DFT results

ordered Zr0.5Ti0.5GeSi [C2, No. 5], +3% (001) biaxial strain | BLYP | D(E) averaged from about 0.2 eV below to about 0.2 eV above E_F: 0.361 states/eV per atom
S2Se2SnZr [P-3m1, No. 164] | optB88-vdW (remark: doubtful: the gap is so narrow that the bands may be crossed or inverted) | computed bandgap energy: 0.09 eV
In3AlO6 [R3], -0.8% biaxial strain in the (0001) plane | PET-OMat-S (machine-learned potential) | cell volume per atom: 11.9 Å^3/atom
tetragonal BaTiO3 [P4mm], +1.5% biaxial strain in the (100) plane | DFT (LDA) | energy relative to the unstrained structure: 4.849 meV per atom | average in-plane stress (σ_xx + σ_yy)/2 (tensile > 0): 4.117 GPa
O9Sr3TiZr2 [Cmmm, No. 65], [010], [100] shear strain component = +0.75% | DFT-PBEsol (remark: doubtful: the cell may not be fully relaxed) | hole eff. mass (directional harmonic avg.): 1.393 m0 | energy relative to the unstrained structure: 0.217 meV per atom | σ_shear: 0.770 GPa
KNaNbO6Sb [Pmmm, No. 47] | DFT-PBE | computed bandgap energy: 1.38 eV
ordered Ga0.2Al0.8As [Imm2, No. 44] | DFT (LDA) | cell volume per atom: 22.4 Å^3/atom
AsGaInN [Pmm2, No. 25] | DFT-PBEsol | cell volume per atom: 18.6 Å^3/atom
InO7ScSi2 [C2, No. 5], +2% (010) biaxial strain | DFT-PBEsol | energy relative to the unstrained structure: 7.031 meV per atom | average in-plane stress (σ_xx + σ_yy)/2 (tensile > 0): 4.985 GPa
hexagonal La2O2S, +2.4% (11-20) biaxial strain | optB88-vdW | cell volume per atom: 20.6 Å^3/atom [experiment: unstrained La2O2S (P-3m1): volume = 19.70 Å³/atom (diffraction)]
Al2In4P3Sb3 [Cm, No. 8], with the lattice vectors of In4Al2P3As3 | DFT-PBEsol | computed lowest direct band-gap energy E_dir: 0.366 eV
defect chalcopyrite CdGa2Se4 [I-4] | DFT-PBEsol | hole eff. mass (directional harmonic avg.): 0.275 m0
AlGa2In3S3Se3 [Cm, No. 8] | PET-MAD-S 1.6+D3(BJ) (machine-learned potential) | cell volume per atom: 25.2 Å^3/atom
Au4Cu3PdSn4 [C2/m, No. 12] | PET-OMat-S (machine-learned potential) | bulk modulus K: 92 GPa
C2HfSi [P63mc, No. 186] | HSE03 | computed bandgap energy: 1.49 eV
ordered In0.2Ga0.4Al0.4P [Cm, No. 8], with the lattice vectors of InGa2Al2As5 | DFT-r2SCAN | computed lowest direct band-gap energy E_dir: 1.615 eV
BiSbTe3, 2D form | DFT-PBEsol | lattice constant a: 4.290 Å | mean nearest-neighbour distance: 3.039 Å | separation of the outermost nuclei along the surface normal: 7.431 Å | shortest Bi–neighbor distance in the first coordination shell: 3.036 Å | maximum first-shell bond length around bismuth: 3.224 Å
CuAu-ordered GaSb0.5As0.5 [P-4m2, No. 115] | DFT-PBEsol | polycrystalline shear modulus in the Voigt-Reuss-Hill approximation: 34.76 GPa | modulus of elasticity (Hill average): 87.09 GPa | second-order elastic constant C11: 109.3 GPa | second-order elastic constant C12: 24.15 GPa | second-order elastic constant C13: 42.12 GPa | second-order elastic constant C33: 93.12 GPa
InGaSe2, sheet | HSE06@PBE | computed bandgap energy: 2.49 eV
ordered AlAs0.75Sb0.25 [Pmm2, No. 25], with the lattice vectors of Ga4As3Sb | DFT-PBEsol (remark: doubtful) | hole eff. mass (directional harmonic avg.): 0.356 m0
N2OZr2 [I4/mmm, No. 139] | DFT-PBE (remark: doubtful) | hole eff. mass (directional harmonic avg.): 0.630 m0
ordered Mg0.25Hg0.25Zn0.5Te [P-4m2, No. 115], -2.25% strain applied along the [100] axis | PBE+D3 | computed lowest direct band-gap energy E_dir: 0.788 eV
ordered Ge0.5Sn0.5S1.5Se0.5 [P3m1, No. 156] | rVV10 | polycrystalline shear modulus in the Voigt-Reuss-Hill approximation: 19.81 GPa | modulus of elasticity (Hill average): 50.45 GPa | second-order elastic constant C11: 111.1 GPa | second-order elastic constant C12: 38.41 GPa | second-order elastic constant C13: 16.68 GPa | second-order elastic constant C33: 33.67 GPa
S8TaW3 [Cm, No. 8], -1% (100) biaxial strain | PBE+D3(BJ) | cell volume per atom: 17.3 Å^3/atom